Calculated properties

- GaFe₃O₆ in R3: r2SCAN+rVV10 magnetization M 0.50 μB per atom
- Ni₂GeO₄ (nickel germanate) in Fd3̄m, collinear AFM, moments changing sign from one (001) plane to the next: mBJ magnetization M 0.00 μB per atom
- TiSSe in P3m1: PBE+D3(BJ) elastic tensor component C13 14.94 GPa, elastic tensor component C33 52.98 GPa, elastic tensor component C44 20.24 GPa
- Ag6InSn in Pmm2, +1.5% biaxial strain in the (100) plane: DFT-PBE mean density of states in a window of roughly ±0.2 eV centred on E_F 0.317 states/eV per atom, strain energy per atom 3.011 meV per atom, average in-plane stress (σ_xx + σ_yy)/2 (tensile > 0) 1.596 GPa
- Be₃HgS₂Te₂ in R3m: MACE-MPA-0 (machine-learned potential) formation energy per atom -0.39 eV/atom
- TlBiTe₂ (thallium bismuth telluride) in R3̄m: DFT-PBEsol average volume per atom 33.8 Å3/atom
- Na₂AuClBr₂ in P3m1: PET-MAD-S 1.6 (machine-learned potential) (remark: without LO-TO splitting) highest Γ-point phonon frequency 209 cm⁻¹
- Mn₃Fe₃Sn₂ in P6̄m2, (0001)-plane biaxial strain: +1%: DFT-PBE mean density of states in a window of roughly ±0.2 eV centred on E_F 0.728 states/eV per atom, spin polarisation of the electronic states near the Fermi level 30.18 %, maximum site-projected spin moment 1.885 μB
- CdZn₃S₂Se₂ in P3m1, constrained to the MgZn₃S₂Se₂ lattice: HSE06@PBE calculated bandgap energy 1.71 eV
- CoNi3Si4 in Pm, +1.5% biaxial strain in the (010) plane: GFN1-xTB (tight binding) average volume per atom 13.4 Å3/atom
- ZnGeO₂ in Cmc2₁: rev-vdW-DF2 average volume per atom 11.9 Å3/atom
- VSnSe₄, atomically thin sheet: DFT-PBE (remark: doubtful) mean density of states in a window of roughly ±0.2 eV centred on E_F 0.473 states/eV per atom, spin polarisation of the electronic states near the Fermi level 56.38 %, maximum site-projected spin moment 0.873 μB
- MgGeN2 in P3m1, -1% biaxial strain in the (0001) plane: DFT-PBEsol average volume per atom 11.8 Å3/atom
- Mn₂VPb₂O₈ in P2₁/m: PBE+U a-axis lattice constant 7.373 Å, b-axis length 6.624 Å, c-axis length 9.190 Å, interaxial angle β in the conventional cell 112.9 degrees
- Co₄InTl in P6̄m2, at 2 GPa: DFT-PBE mean density of states in a window of roughly ±0.2 eV centred on E_F 1.744 states/eV per atom, spin polarisation of the electronic states near the Fermi level -67.65 %, maximum site-projected spin moment 1.446 μB
- PbSnSeTe in P4/mmm: DFT-PBEsol average volume per atom 29.9 Å3/atom
- PbGeSi in P3m1: RPBE average volume per atom 29.8 Å3/atom
- ordered CGe₀.₅Si₀.₅ in C2/m: PET-OMat-S (machine-learned potential) average volume per atom 11.4 Å3/atom
- PtAgIr₃ in R3m: r2SCAN+rVV10 (remark: doubtful: it includes the strain energy of another functional's geometry) formation energy per atom 0.18 eV/atom
- B2 NiGa: DFT-r2SCAN bulk modulus B_0 175 GPa
- ScAlO3 in R32, at 4 GPa: DFT-PBE calculated bandgap energy 4.47 eV
- Ca₃Cu₂O₄Cl₂ in I4/mmm: DFT-r2SCAN a-axis lattice constant 3.836 Å, c-axis length 21.53 Å, density 4.007 g cm⁻³, mean nearest-neighbour distance 2.231 Å, minimum first-shell distance around Ca 2.465 Å, maximum first-shell bond length around calcium 2.492 Å [measured: a = 3.861 Å (powder)]
- Ba₂ZrSnO₆ in P4/mmm: DFT-r2SCAN calculated smallest valence-to-conduction band gap at the same k-point 3.317 eV [measured: BaZr0.5Sn0.5O3 (alloy, Pm-3m): band gap = 4.2 eV (UV-vis diffuse reflectance at room temperature)]
- Mn₂Fe₂PdNi₃ in Pmmm, ε_[010] = -0.75%, uniaxial: DFT-PBE magnetization M 1.84 μB per atom
- BaSrZr₂O₆ in P4/mmm: revPBE electron band mass 0.51 mₑ
- HgZnNCl in P3m1, constrained to the CdZnNCl lattice: PBE+D3(BJ) mean nearest-neighbour distance 2.118 Å, Hg-site bond length averaged over the 3 nearest neighbours 2.197 Å
- luzonite-type In₀.₇₅Ga₀.₂₅As in P4̄3m: PET-OMAD-S (machine-learned potential) softest optical mode frequency at q = 0 (negative if unstable) 49.15 cm⁻¹
- B4 zinc oxide: GW (G0W0@LDA) calculated bandgap energy 2.20 eV [measured: band gap = 3.4 eV (298 K)]
- Ga₃PAs₂ in I4̄m2: DFT-PBEsol harmonic mean of the directional hole effective masses 0.112 mₑ
- wurtzite indium nitride, (101̄0)-plane biaxial strain: -0.75%: PET-MAD-S 1.6+D3(BJ) (machine-learned potential) softest optical mode frequency at q = 0 (negative if unstable) 87.14 cm⁻¹
- YGaAl₂N₄ in Pm, constrained to the InGaAl₂N₄ lattice: DFT-PBEsol (remark: without LO-TO splitting) highest Γ-point phonon frequency 765 cm⁻¹
- ordered AlP₀.₅As₀.₅ in R3m: SCAN harmonic mean of the directional hole effective masses 0.296 mₑ